{"compound": "rhombohedral BiInNa₂Te₄", "space_group": "R3̄m", "method": "r2SCAN+rVV10", "incompressibility [GPa]": 33}
{"compound": "triclinic Pd₃₀Rh₆Te₂₃(001) surface", "space_group": "P1", "method": "DFT (r2SCAN)", "remark": "on the Pd3RhTe4 side of (001), next to Rh", "ΔE‡_diss(H₂S*, r²SCAN) [eV]": 0.50, "energy of dissociatively adsorbed H₂S with adjacent fragments, using the r²SCAN functional [eV]": -0.76, "transition-state (TS) energy for H₂S splitting at the r2SCAN level [eV]": -0.4}
{"compound": "rhombohedral I₂Sn₂Te", "space_group": "R3̄m", "method": "r2SCAN+rVV10", "density ρ [g/cm³]": 5.51, "E_compound − E_competing phases [meV/atom]": 13, "cohesive energy [eV/atom]": 2.85}
{"compound": "Cs2(S7O22)(SO3)", "space_group": "P1", "method": "r2SCAN+rVV10", "shear modulus μ [GPa]": 6, "tensile modulus [GPa]": 16}
{"compound": "rhombohedral La₄NaPd₁₅", "space_group": "R3̄m", "method": "DFT (r2SCAN)", "remark": "the magnetic order is undecided", "magnetic moment per atom [μB/atom]": 0.03}
{"compound": "rhombohedral Li₂Ni₃₁O₃₂", "space_group": "R3̄m", "method": "r2SCAN+U", "density ρ [g/cm³]": 6.59, "E_compound − E_competing phases [meV/atom]": 23}
{"compound": "orthorhombic CaIn₂S₄", "space_group": "Cccm", "method": "r2SCAN+rVV10", "heat of formation [eV/atom]": -1.22}
{"compound": "monoclinic CoSi₃Zr₃", "space_group": "C2/m", "method": "DFT (r2SCAN)", "density ρ [g/cm³]": 6.00, "E_compound − E_competing phases [meV/atom]": -2, "cohesive energy [eV/atom]": 6.04, "Fermi-level density of states [per eV per atom]": 0.37}
{"compound": "orthorhombic As₂Hf(210) surface", "space_group": "Pnma", "method": "DFT (r2SCAN)", "remark": "on (210), N next to Hf, H to As and Hf", "ΔE‡_diss(NH₃*, r²SCAN) [eV]": 1.09, "transition-state (TS) energy for NH₃ splitting at the r2SCAN level [eV]": -0.32}
{"compound": "hexagonal N₃Ta₂(0001) surface", "space_group": "P6₃/mmc", "method": "DFT (r2SCAN)", "electron work function [eV]": 6.37}
{"compound": "monoclinic AlH₆Mg₃NO₁₂Si₃", "space_group": "P2₁", "method": "hybrid DFT (HSE06)", "computed smallest direct band-gap energy Eg,dir [eV]": 6.37, "density ρ [g/cm³]": 2.53, "E_compound − E_competing phases [meV/atom]": -12}
{"compound": "triclinic HfSe₄Tl₄", "space_group": "P1̄", "measured": "volume = 28.61 Å³/atom (296 K, diffraction)", "method": "r2SCAN+rVV10", "mean atomic volume [Å3/atom]": 28.7}
{"compound": "monoclinic F₈MnNi", "space_group": "C2/m", "method": "r2SCAN+rVV10", "remark": "the magnetic order is undecided", "maximum local magnetic moment [μ_B]": 2.23, "net magnetization [T]": 0.10, "energetic preference for ferromagnetism over the lowest-lying alternative ordering [meV per magnetic atom]": -40}
{"compound": "Zr2GaBi2Sb", "space_group": "P-4m2", "method": "DFT (r2SCAN)", "heat of formation [eV/atom]": -0.49}
{"compound": "triclinic Ca₁₆O₄₈TeTi₁₅", "space_group": "P1̄", "system": "spin polarization neglected", "method": "r2SCANh", "mean atomic volume [Å3/atom]": 11.2}
{"compound": "tetragonal CaO₄Sb₂", "space_group": "P4₂/mbc", "method": "hybrid DFT (HSE06)", "computed band gap [eV]": 3.62}
{"compound": "orthorhombic As₂CdMg₂(010) surface", "space_group": "Ibca", "method": "DFT (r2SCAN)", "surface energy [J m⁻²]": 0.74}
{"compound": "beta-NNb₂", "system": "dilute limit of Al doping", "method": "DFT (r2SCAN)", "heat of solution of aluminum on the niobium sublattice [eV]": 0.83, "solution energy of Al on the Nb site at saturation [eV]": 1.70, "volume change per Al atom substituting for Nb [Å3]": -2.4, "Al_Nb–vacancy binding energy [eV]": 0.65}
{"compound": "tetragonal La₂O₅Re(121) surface", "space_group": "I4/m", "method": "r2SCAN+rVV10", "surface energy [J m⁻²]": 1.02}
{"compound": "perovskite LaO₃Y", "system": "ion: O, by: vacancy, directions: 3", "method": "a learned potential (on structures that it relaxed and DFT didn't)", "O vacancy migration barrier for 3D diffusion (machine-learning potential) [eV]": 0.57}
{"compound": "rhombohedral S₂W", "measured": "smallest direct gap = 2.06 eV (3R, 77 K, A exciton transition energy, exciton binding not added)", "method": "hybrid DFT (HSE06)", "computed smallest direct band-gap energy Eg,dir [eV]": 2.30}
{"compound": "orthorhombic Bi₂La", "space_group": "Cmce", "method": "r2SCAN+rVV10", "mean atomic volume [Å3/atom]": 33.0}
{"compound": "rhombohedral MgSe₃Sn", "space_group": "R3̄", "method": "r2SCAN+rVV10", "magnetic moment per atom [μB/atom]": 0.00}
{"compound": "trigonal GaInS₃", "space_group": "P31c", "method": "r2SCAN+rVV10", "density ρ [g/cm³]": 4.09, "E_compound − E_competing phases [meV/atom]": 33, "cohesive energy [eV/atom]": 3.75}
{"compound": "1H-AlCaSi", "method": "DFT (r2SCAN)", "density ρ [g/cm³]": 2.36, "E_compound − E_competing phases [meV/atom]": -3, "cohesive energy [eV/atom]": 3.89, "Fermi-level density of states [per eV per atom]": 0.32}
{"compound": "rhombohedral C₂CaO₆Sr(101̄1) surface", "space_group": "R3̄", "method": "DFT (r2SCAN)", "surface energy [J m⁻²]": 0.61}
{"compound": "orthorhombic HfInS₄Y", "space_group": "Cmcm", "method": "DFT (r2SCAN)", "mean atomic volume [Å3/atom]": 25.5}
{"compound": "Mg5Al2Te4Se4", "space_group": "I-4m2", "method": "r2SCAN+rVV10", "magnetic moment per atom [μB/atom]": 0.00}
{"compound": "monoclinic ordered IrAs₀.₅P₁.₅(001) surface", "space_group": "P2₁", "method": "r2SCAN+rVV10", "remark": "may be polar", "surface energy [J m⁻²]": 1.72}
{"compound": "tetragonal CsPd₆Te₂", "space_group": "P4/mmm", "method": "r2SCAN+rVV10", "mean atomic volume [Å3/atom]": 22.0}
{"compound": "monoclinic Hf₂Li₁₂Mg₃N₁₈Zr₇(021) surface", "space_group": "C2/m", "method": "DFT (r2SCAN)", "remark": "may be polar", "surface energy [J m⁻²]": 1.92}
{"compound": "orthorhombic BiNaO₄Ti(100) surface", "space_group": "Pbcm", "method": "r2SCAN+rVV10", "CBM depth below vacuum (semi-local functional) [eV]": 2.40, "IE (semilocal DFT) [eV]": 4.95}